{"compound": "InGaSe2", "space_group": "R3m, no. 160", "method": "GW (G₀W₀@PBEsol)", "theoretical minimum vertical band gap [eV]": 1.050}
{"compound": "Ba3ZrTi2O9", "space_group": "P4mm", "system": "+0.5% uniaxial strain along [001]", "method": "AM05", "theoretical minimum vertical band gap [eV]": 2.015}
{"compound": "antifluorite K2Te", "system": "at p = 4 GPa", "method": "HSE06", "theoretical minimum vertical band gap [eV]": 3.476}
{"compound": "Na4SnO3", "space_group": "Cc, no. 9", "method": "r2SCAN+D3(BJ)", "theoretical minimum vertical band gap [eV]": 2.284}
{"compound": "hexagonal Y2O3", "space_group": "P-3m1, no. 164", "method": "GW (G₀W₀@PBE)", "theoretical minimum vertical band gap [eV]": 6.051, "lab value": "Y2O3 (Ia-3): band gap 5.6 eV (approximate)"}
{"compound": "cubic perovskite YAlO3", "space_group": "Pm-3m", "method": "GW (G₀W₀@PBE)", "theoretical minimum vertical band gap [eV]": 5.254}
{"compound": "BaCaTi2O6", "space_group": "I4mm, no. 107", "method": "optB86b-vdW", "theoretical minimum vertical band gap [eV]": 2.080}
{"compound": "MgI2", "system": "freestanding sheet", "method": "WC", "theoretical minimum vertical band gap [eV]": 4.107}
{"compound": "ScNbO4", "space_group": "P-4m2, no. 115", "system": "at p = 10 GPa", "method": "PBE", "theoretical minimum vertical band gap [eV]": 2.228, "lab value": "ScNbO4 (P2/c): optical gap 4.8 eV (from a fit with excitons, not a Tauc plot, at room temperature, by diffuse reflectance, on a powder)"}
{"compound": "GaAlO3", "space_group": "R3c, no. 161", "system": "+1.6% (0001) biaxial strain", "method": "WC", "theoretical minimum vertical band gap [eV]": 3.502, "lab value": "GaAlO3 (alloy, R-3c): band gap 6.45 eV (film, XPS energy-loss onset)"}
{"compound": "ZrSnO4", "space_group": "Pc, no. 7", "method": "GW (G₀W₀@PBE)", "theoretical minimum vertical band gap [eV]": 4.701}
{"compound": "InAlN2", "space_group": "P3m1, no. 156", "method": "HSE06@PBE", "theoretical minimum vertical band gap [eV]": 1.687, "lab value": "Al0.5In0.5N (alloy, wurtzite, P63mc): optical gap 2.56 eV (film, sputtered on sapphire, degenerate n-type 10^20-10^21 cm-3, Burstein-Moss shifted)"}
{"compound": "TiO2", "space_group": "P3_221, no. 154", "method": "HSE03", "theoretical minimum vertical band gap [eV]": 4.803, "lab value": "TiO2 (anatase, I41/amd): smallest direct gap 3.98 eV (experiment quoted from earlier work)"}
{"compound": "YCd4SbO4", "space_group": "P4/mmm, no. 123", "system": "at p = 7.5 GPa", "method": "PBE+SOC", "remark": "doubtful: the gap is so narrow that the bands may be crossed or inverted", "theoretical minimum vertical band gap [eV]": 0.022}
{"compound": "cubic AlF3", "method": "LDA", "theoretical minimum vertical band gap [eV]": 8.464, "lab value": "AlF3 (R-3c): band gap 11.0 eV (approximate value)"}
{"compound": "Ba3SeTe2", "space_group": "P-6m2, no. 187", "method": "GLLB-SC", "theoretical minimum vertical band gap [eV]": 3.799}